trigonal MnZnO$_{2}$ [No. 156], biaxially strained by -3% in the (0001) plane by SevenNet-l3i5 (machine-learned potential) -> cell volume per atom 12.8 Å^3/atom
cubic HgMnSi [No. 216], cell parameters taken from AuMnSi by GGA-PBE -> D(E) averaged from about 0.2 eV below to about 0.2 eV above E$_{F}$ 0.497 states/eV per atom, average electron speed at the Fermi level 5.337 10⁵ m/s, spin polarization near the Fermi level -41.84 %, max. atomic spin moment m$_{s}$ 3.901 Bohr magnetons
rock-salt CoO, cell parameters taken from FeO by DFT-LDA -> net magnetic moment μ 1.49 Bohr magnetons per atom
orthorhombic InCu$_{3}$O$_{2}$ [No. 51], pressure: 8 GPa by PBE+D3(BJ) -> D(E) averaged from about 0.4 eV below to about 0.4 eV above E$_{F}$ 0.172 states/eV per atom
orthorhombic Ag$_{2}$S [No. 63] by PBE0 -> computed lowest direct band-gap energy E$_{dir}$ 2.505 eV; vs observed: Ag2S (low-temperature monoclinic, P21/c): band gap 1.0 eV (298 K)
Cs2ReCl6 [Fm-3m] by GGA-PBE -> Voigt–Reuss–Hill shear modulus 4.92 GPa, Hill Young's modulus E$_{H}$ 12.59 GPa, single-crystal elastic constant C11 14.90 GPa, single-crystal elastic constant C12 6.75 GPa, single-crystal elastic constant C44 5.58 GPa, max. atomic spin moment m$_{s}$ 2.198 Bohr magnetons
rhombohedral MoS$_{2}$ by PBE+D3(BJ) -> bulk modulus 63 GPa; vs observed: bulk modulus 49 GPa (3-layer polytype, powder, 300 K, synchrotron X-ray diffraction)
monoclinic TaNbC [No. 10], biaxially strained by +1% in the (001) plane by GGA-PBEsol -> a-axis lattice constant 4.982 Å, lattice constant b 3.133 Å, c lattice constant 5.333 Å, D$_{calc}$ 11.40 g/cm³, average nearest-neighbor distance 2.176 Å, shortest bond length from C to its first coordination sphere 2.175 Å
orthorhombic Ca$_{2}$GaGe [No. 38] by GGA-PBEsol -> D(E) averaged from about 0.2 eV below to about 0.2 eV above E$_{F}$ 0.309 states/eV per atom, average electron speed at the Fermi level 4.263 10⁵ m/s
CoFePt2 [P4/mmm] by GGA-PBEsol (remark: not the ground state) -> D(E) averaged from about 0.4 eV below to about 0.4 eV above E$_{F}$ 1.243 states/eV per atom, max. atomic spin moment m$_{s}$ 2.963 Bohr magnetons
corundum-type In$_{2}$O$_{3}$, biaxially strained by +1% in the (0001) plane by GGA-PBE -> a-axis lattice constant 5.636 Å, c lattice constant 14.62 Å, D$_{calc}$ 6.875 g/cm³, average nearest-neighbor distance 2.169 Å, shortest bond length from O to its first coordination sphere 2.169 Å, distance from oxygen to the furthest atom in its first coordination sphere 2.298 Å; vs observed: unstrained In2O3 (rhombohedral, R-3c): density 7.31 g/cm³; unstrained In2O3 (α, corundum, R-3c): a = 5.487, c = 14.51 Å
half-Heusler ScPtSb by HSEsol -> computed lowest direct band-gap energy E$_{dir}$ 1.100 eV
monoclinic In$_{3}$AlSb$_{2}$As$_{2}$ [No. 5], biaxially strained by +1.6% in the (100) plane by MACE-MPA-0+D3(BJ) (machine-learned potential) -> strain energy per atom 2.419 meV atom⁻¹, average in-plane stress (σ$_{xx}$ + σ$_{yy}$)/2 (tensile > 0) 0.801 GPa
trigonal W$_{2}$Mo [No. 164], biaxially strained by +3% in the (0001) plane by SCAN -> D(E) averaged from about 0.2 eV below to about 0.2 eV above E$_{F}$ 0.459 states/eV per atom, average electron speed at the Fermi level 7.995 10⁵ m/s
monoclinic Cd$_{3}$HgSTe$_{3}$ [No. 6], biaxially strained by +1% in the (100) plane by Stillinger-Weber (force field) -> strain energy per atom 1.685 meV atom⁻¹, average in-plane stress (σ$_{xx}$ + σ$_{yy}$)/2 (tensile > 0) 0.856 GPa
hexagonal Cs$_{3}$AgO [No. 194], biaxially strained by -3% in the (10$\bar{1}$0) plane by mBJ (remark: doubtful) -> electron effective mass 0.55 m0